Calculated properties

ScSnSbTe4 [R3m] (+1% uniaxial strain along [0001]) was studied in HSEsol, where its calculated minimum direct band gap equals 0.727 eV.
Within PBEsol, MgLaRh4 [F-43m, no. 216] is found to have a ΔEf of -0.41 eV/atom.
Within MACE-MPA-0 (machine-learned potential), HfV2B6 [P6/mmm] is found to have a K0 of 280 GPa.
Within AM05, rock-salt CdS [Fm-3m, no. 225] ((001)-plane biaxial strain: -1%) is found to have an average volume per atom of 19.6 Å³/atom. In the lab, unstrained CdS (F-43m) shows a volume of 24.81 Å³/atom (diffraction).
HfNiBi [F-43m] was studied in PBEsol, where its D(E) averaged from about 0.2 eV below to about 0.2 eV above EF equals 0.592 states/eV per atom and its average Fermi velocity equals 4.900 10⁵ m/s.
V2Co [I4/mcm, no. 140] was studied in PET-OMat-S (machine-learned potential), where its ΔEf equals -0.10 eV/atom.
NaGeSb [P63mc, no. 186] ((0001)-plane biaxial strain: +2%) was studied in r²SCAN+SOC, where its average volume per atom equals 28.5 Å³/atom.
Within HSE06, TaVGe [P4/nmm, no. 129] is found to have an average volume per atom of 15.1 Å³/atom.
AgNi5 [Cmmm] was studied in r²SCAN, where its D(E) averaged from about 0.4 eV below to about 0.4 eV above EF equals 1.160 states/eV per atom, its DOS spin polarization near EF equals -74.63 % and its largest local spin magnetic moment μ_spin equals 0.787 Bohr magnetons.
Within r²SCAN+rVV10, Cu2Co2PtNi [P4/mmm] is found to have a D(E) averaged from about 0.2 eV below to about 0.2 eV above EF of 0.708 states/eV per atom, a DOS spin polarization near EF of -53.50 % and a largest local spin magnetic moment μ_spin of 2.023 Bohr magnetons.
YPdRhGe2 [I-4m2, no. 119] was studied in LDA, where its ΔEf equals -0.88 eV/atom.
Within r²SCAN, CsK2ScP2O8 [P-3m1, no. 164] (uniaxially strained by +1.2% along [11-20]) is found to have a calculated electronic band gap of 4.67 eV.
CdZnO2 [Pmc21] was studied in PBEsol (remark: without LO-TO splitting), where its maximum zone-center phonon frequency (no LO-TO splitting) equals 522 cm⁻¹.
PdGe [P213] (at 10 GPa) was studied in r²SCAN, where its cell length a equals 4.903 angstrom, its crystallographic density Dx equals 10.09 g/cm^3, its average nearest-neighbor distance ⟨dNN⟩ equals 2.602 angstrom, its d_min(Pd–first shell) equals 2.602 angstrom, its maximum distance from Pd to its first-shell neighbors equals 3.030 angstrom and its ΔV/V0 equals -6.222 %.
Ba2CuAuO4 [P4/mmm, no. 123] (biaxially strained by -3% in the (100) plane, cell otherwise fixed) was studied in PBEsol (remark: doubtful), where its total magnetic moment per atom equals 0.00 Bohr magnetons per atom.
Within r²SCAN, Be2RuH6 [Fm-3m, no. 225] is found to have a crystallographic density Dx of 3.781 g/cm^3, an average nearest-neighbor distance ⟨dNN⟩ of 1.742 angstrom, a cell length a of 6.035 angstrom and a mean distance d_avg of the 12 nearest atoms from the Be site of 2.137 angstrom.
Within r²SCANh, Li3BrICl [Cc] (+1.5% biaxial strain in the (100) plane, other dimensions held) is found to have a calculated electronic band gap of 5.59 eV.
Within HISS, LaCu2Ga3 [P6/mmm, no. 191] ((10-10)-plane biaxial strain: +0.8%) is found to have an average volume per atom of 17.6 Å³/atom.
K4Na2PBi [P-6m2, no. 187] was studied in r²SCAN+D3(BJ), where its calculated minimum direct band gap equals 0.404 eV.
Within r²SCAN+D4, ordered Ba0.2Ca0.8O [C2/m, no. 12] (remark: doubtful) is found to have an average electron effective mass of 0.56 mₑ.
Within LDA, GaAlAsN [P3m1, no. 156] is found to have a D(E) averaged from about 0.2 eV below to about 0.2 eV above EF of 0.145 states/eV per atom.
Within PBEsol, InGa3AlAs2Sb3 [Cm, no. 8] (pressure: 3 GPa) is found to have a calculated electronic band gap of 0.37 eV.
Within non-SCC DFTB+LJ (tight binding), 3R-MoS2 [R3m, no. 160] ((0001)-plane biaxial strain: -2.4%) is found to have a calculated electronic band gap of 2.46 eV.
Within r²SCAN, Cu2ZnZrS2Te2 [Fmm2, no. 42] (pressure: 4 GPa) is found to have a calculated electronic band gap of 1.00 eV.